silver aluminum oxide (AgAlO2) (space group I-42d, tetragonal) was studied in PET-OMAD-S (machine-learned potential), where its G_VRH equals 27.39 GPa, its modulus of elasticity (Hill average) equals 76.54 GPa, its ΔE relative to R-3m equals 141.7 meV per atom, its Poisson's ratio (Hill) equals 0.397, its longitudinal wave speed cL in a polycrystal equals 5.396 km s⁻¹ and its transverse acoustic velocity vT in polycrystalline form equals 2.228 km s⁻¹.
Within MACE-MPA-0 (machine-learned potential), MgCu4Zn2Ga (space group P4/mmm, tetragonal) is found to have a G_VRH of 25.94 GPa, a modulus of elasticity (Hill average) of 71.32 GPa, a C11 of 163.6 GPa, a C12 of 30.13 GPa, a C13 of 93.29 GPa and a C33 of 95.56 GPa.
Mn6SSe2Te3 (space group Pm, monoclinic) was studied in MACE-MPA-0 (machine-learned potential) (remark: not the ground state), where its G_VRH equals 14.73 GPa, its modulus of elasticity (Hill average) equals 39.32 GPa, its Poisson's ratio (Hill) equals 0.335, its longitudinal wave speed cL in a polycrystal equals 3.708 km s⁻¹, its transverse acoustic velocity vT in polycrystalline form equals 1.847 km s⁻¹ and its elastic Debye temperature θD equals 201.0 K.
Within PBEsol, SrCaZnBiAs (space group Cmc2_1, orthorhombic) is found to have a G_VRH of 28.84 GPa, a modulus of elasticity (Hill average) of 70.75 GPa, a largest normal-mode wavenumber at the simulation cell's Brillouin-zone center of 242.7 cm^-1, an enthalpy of mixing ΔH_mix from the Cmc21 end members SrCaZnAs2 and SrCaZnBi2 of 2.484 meV per atom, a Poisson's ratio (Hill) of 0.227 and a longitudinal wave speed cL in a polycrystal of 3.738 km s⁻¹.
InAl4P2N3 (space group R3m, rhombohedral) was studied in PET-OMat-S (machine-learned potential), where its G_VRH equals 54.44 GPa, its modulus of elasticity (Hill average) equals 140.4 GPa, its C11 equals 178.9 GPa, its C12 equals 62.56 GPa, its C13 equals 68.85 GPa and its C33 equals 255.5 GPa.
Within PET-OMAD-S (machine-learned potential), SrCaS2 (space group R-3m, rhombohedral) is found to have a G_VRH of 35.33 GPa, a modulus of elasticity (Hill average) of 87.47 GPa, a C11 of 99.05 GPa, a C12 of 29.89 GPa, a C13 of 37.43 GPa and a C33 of 93.06 GPa.
Within PET-OMAD-S (machine-learned potential), ScPdSn (space group F-43m) is found to have a G_VRH of 16.58 GPa, a modulus of elasticity (Hill average) of 47.12 GPa, a C11 of 132.9 GPa, a C12 of 82.61 GPa, a C44 of 12.46 GPa and a Poisson's ratio (Hill) of 0.421.
Within PBEsol, zircon-type ScVO4 (space group I41/amd) is found to have a G_VRH of 47.11 GPa, a modulus of elasticity (Hill average) of 128.8 GPa, a ΔE relative to I41/a of -22.64 meV per atom, a Poisson's ratio (Hill) of 0.367 and a longitudinal wave speed cL in a polycrystal of 7.678 km s⁻¹.
Within PET-MAD-S 1.6 (machine-learned potential), Zr3CuAl3Sn2 (space group P-62m, hexagonal) is found to have a G_VRH of 48.11 GPa, a modulus of elasticity (Hill average) of 125.3 GPa, a C11 of 157.1 GPa, a C12 of 85.02 GPa, a C13 of 72.42 GPa and a C33 of 174.5 GPa.
Within SevenNet-0 (machine-learned potential), NiPtAs2 (space group P-3m1, trigonal) is found to have a G_VRH of 15.04 GPa, a modulus of elasticity (Hill average) of 43.56 GPa, a C11 of 178.5 GPa, a C12 of 140.2 GPa, a C13 of 102.3 GPa and a C33 of 218.2 GPa.
ZrSn3O8 (space group Immm) was studied in PET-OMAD-S (machine-learned potential), where its G_VRH equals 58.03 GPa, its modulus of elasticity (Hill average) equals 157.8 GPa, its largest normal-mode wavenumber at the simulation cell's Brillouin-zone center equals 741.0 cm^-1, its enthalpy of mixing ΔH_mix from the P42/mnm end members SnO2 and ZrO2 equals 19.45 meV per atom, its Poisson's ratio (Hill) equals 0.360 and its longitudinal wave speed cL in a polycrystal equals 6.409 km s⁻¹.
In2Al3As3P2 (space group R3m, rhombohedral) was studied in PET-OMat-S (machine-learned potential), where its G_VRH equals 35.70 GPa, its modulus of elasticity (Hill average) equals 90.29 GPa, its C11 equals 118.4 GPa, its C12 equals 41.11 GPa, its C13 equals 32.28 GPa and its C33 equals 127.0 GPa.
Al5Ge (space group Cmmm, orthorhombic) was studied in MACE-MPA-0 (machine-learned potential), where its G_VRH equals 19.70 GPa, its modulus of elasticity (Hill average) equals 54.31 GPa, its Poisson's ratio (Hill) equals 0.378, its longitudinal wave speed cL in a polycrystal equals 5.422 km s⁻¹, its transverse acoustic velocity vT in polycrystalline form equals 2.398 km s⁻¹ and its elastic Debye temperature θD equals 314.8 K.
Sn2GeSi (space group C2) was studied in GFN1-xTB (tight binding), where its G_VRH equals 25.26 GPa, its modulus of elasticity (Hill average) equals 67.46 GPa, its Poisson's ratio (Hill) equals 0.335, its empirical Vickers hardness estimate equals 3.815 GPa, its longitudinal wave speed cL in a polycrystal equals 4.465 km s⁻¹ and its transverse acoustic velocity vT in polycrystalline form equals 2.223 km s⁻¹.
Al5P4As (space group I-4, tetragonal) was studied in PET-OMat-S (machine-learned potential), where its G_VRH equals 45.46 GPa, its modulus of elasticity (Hill average) equals 114.6 GPa, its C11 equals 131.2 GPa, its C12 equals 49.06 GPa, its C13 equals 58.63 GPa and its C33 equals 121.4 GPa.
AgGa3P2Se2 (space group P-4m2, tetragonal) was studied in PET-OMAD-S (machine-learned potential), where its G_VRH equals 29.68 GPa, its modulus of elasticity (Hill average) equals 77.57 GPa, its C11 equals 114.9 GPa, its C12 equals 31.14 GPa, its C13 equals 52.99 GPa and its C33 equals 98.17 GPa.
Pb6SeTe5 (space group C2/m, monoclinic) was studied in PET-OMAD-S (machine-learned potential), where its G_VRH equals 20.67 GPa, its modulus of elasticity (Hill average) equals 53.78 GPa, its Poisson's ratio (Hill) equals 0.301, its longitudinal wave speed cL in a polycrystal equals 2.953 km s⁻¹, its transverse acoustic velocity vT in polycrystalline form equals 1.576 km s⁻¹ and its elastic Debye temperature θD equals 164.1 K.
Within HSEsol, Ru4NiPt3P4 (space group P-43m) is found to have a G_VRH of 117.1 GPa, a modulus of elasticity (Hill average) of 308.6 GPa, a C11 of 590.2 GPa, a C12 of 126.4 GPa, a C44 of 71.38 GPa and a Poisson's ratio (Hill) of 0.317.
Within PET-OMAD-S (machine-learned potential), CdIn4P4S (space group R3m) is found to have a G_VRH of 28.18 GPa, a modulus of elasticity (Hill average) of 73.39 GPa, a C11 of 106.7 GPa, a C12 of 42.76 GPa, a C13 of 35.81 GPa and a C33 of 113.8 GPa.
Os2Se5 (space group C2/m) was studied in MACE-MPA-0 (machine-learned potential), where its G_VRH equals 15.42 GPa, its modulus of elasticity (Hill average) equals 41.22 GPa, its Poisson's ratio (Hill) equals 0.336, its longitudinal wave speed cL in a polycrystal equals 2.933 km s⁻¹, its transverse acoustic velocity vT in polycrystalline form equals 1.457 km s⁻¹ and its elastic Debye temperature θD equals 165.8 K.
Li4CuNBr2 (space group Immm) was studied in HISS, where its G_VRH equals 20.65 GPa, its modulus of elasticity (Hill average) equals 52.30 GPa, its Poisson's ratio (Hill) equals 0.266, its longitudinal wave speed cL in a polycrystal equals 4.486 km s⁻¹, its transverse acoustic velocity vT in polycrystalline form equals 2.532 km s⁻¹ and its elastic Debye temperature θD equals 325.6 K.
Within PBEsol, Cu2ZnSnSe2S2 (space group Pmn21) is found to have a G_VRH of 27.44 GPa, a modulus of elasticity (Hill average) of 73.02 GPa, a largest normal-mode wavenumber at the simulation cell's Brillouin-zone center of 320.2 cm^-1, an enthalpy of mixing ΔH_mix from the Pmn21 end members Cu2ZnSnS4 and Cu2ZnSnSe4 of 7.593 meV per atom, a Poisson's ratio (Hill) of 0.331 and a longitudinal wave speed cL in a polycrystal of 4.532 km s⁻¹.
Within PET-OMat-S (machine-learned potential), Y2HfGa5 (space group I4mm) is found to have a G_VRH of 13.99 GPa, a modulus of elasticity (Hill average) of 39.57 GPa, a C11 of 124.1 GPa, a C12 of 48.63 GPa, a C13 of 55.99 GPa and a C33 of 125.7 GPa.
Within PBEsol, CdFe2SiP (space group I4mm, tetragonal) is found to have a G_VRH of 41.32 GPa, a modulus of elasticity (Hill average) of 114.5 GPa, a C11 of 214.2 GPa, a C12 of 184.1 GPa, a C13 of 109.0 GPa and a C33 of 273.6 GPa.
La6CuAuGa4 (space group I4/mmm, tetragonal) was studied in PET-OMat-S (machine-learned potential), where its G_VRH equals 22.34 GPa, its modulus of elasticity (Hill average) equals 58.74 GPa, its largest normal-mode wavenumber at the simulation cell's Brillouin-zone center equals 159.3 cm^-1, its enthalpy of mixing ΔH_mix from the P4/mmm end members La3AuGa2 and La3CuGa2 equals 1.699 meV per atom, its Poisson's ratio (Hill) equals 0.314 and its longitudinal wave speed cL in a polycrystal equals 3.396 km s⁻¹.
Within PET-OMat-S (machine-learned potential), BaSrAsI (space group R3m, rhombohedral) is found to have a G_VRH of 14.04 GPa, a modulus of elasticity (Hill average) of 35.11 GPa, a C11 of 46.59 GPa, a C12 of 13.40 GPa, a C13 of 14.23 GPa and a C33 of 35.69 GPa.
WRu3 (space group Pmm2, orthorhombic) was studied in MACE-MPA-0 (machine-learned potential), where its G_VRH equals 147.0 GPa, its modulus of elasticity (Hill average) equals 384.7 GPa, its ΔE relative to P63/mmc equals 59.33 meV per atom, its Poisson's ratio (Hill) equals 0.308, its longitudinal wave speed cL in a polycrystal equals 6.172 km s⁻¹ and its transverse acoustic velocity vT in polycrystalline form equals 3.251 km s⁻¹.
dimanganese nitride (Mn2N) (space group Pnnm, orthorhombic) was studied in PET-OMat-S (machine-learned potential), where its G_VRH equals 90.09 GPa, its modulus of elasticity (Hill average) equals 218.2 GPa, its Poisson's ratio (Hill) equals 0.211, its longitudinal wave speed cL in a polycrystal equals 5.921 km s⁻¹, its transverse acoustic velocity vT in polycrystalline form equals 3.583 km s⁻¹ and its elastic Debye temperature θD equals 551.5 K.
Sc2SiGe (space group Amm2, orthorhombic) was studied in PET-OMAD-S (machine-learned potential), where its G_VRH equals 67.07 GPa, its modulus of elasticity (Hill average) equals 163.7 GPa, its Poisson's ratio (Hill) equals 0.221, its longitudinal wave speed cL in a polycrystal equals 6.537 km s⁻¹, its transverse acoustic velocity vT in polycrystalline form equals 3.914 km s⁻¹ and its elastic Debye temperature θD equals 491.3 K.
Within PET-OMAD-S (machine-learned potential), Cd2PbS2Se (space group P1, triclinic) is found to have a G_VRH of 19.50 GPa, a modulus of elasticity (Hill average) of 48.36 GPa, a Poisson's ratio (Hill) of 0.240, a longitudinal wave speed cL in a polycrystal of 2.899 km s⁻¹, a transverse acoustic velocity vT in polycrystalline form of 1.695 km s⁻¹ and an elastic Debye temperature θD of 195.5 K.
magnesite (magnesium carbonate) (space group R-3c, rhombohedral) (under 5 GPa) was studied in r2SCAN, where its G_VRH equals 81.82 GPa, its modulus of elasticity (Hill average) equals 206.3 GPa, its C11 equals 314.6 GPa, its C12 equals 95.39 GPa and its C13 equals 82.40 GPa. Experiment gives MgCO3 (R-3c) at ambient pressure a shear modulus of 69.9 GPa (Brillouin scattering), a C11 of 259 GPa (ultrasonic) and a C13 of 61 GPa (Brillouin scattering). Experiment gives MgCO3 (magnesite, R-3c) at ambient pressure a Young's modulus of 169.7 GPa and a C12 of 75.6 GPa.
CsAgHfF6 (space group P312, trigonal) was studied in PBEsol, where its G_VRH equals 5.68 GPa, its modulus of elasticity (Hill average) equals 15.59 GPa, its C11 equals 35.48 GPa, its C12 equals 27.01 GPa and its C13 equals 14.06 GPa.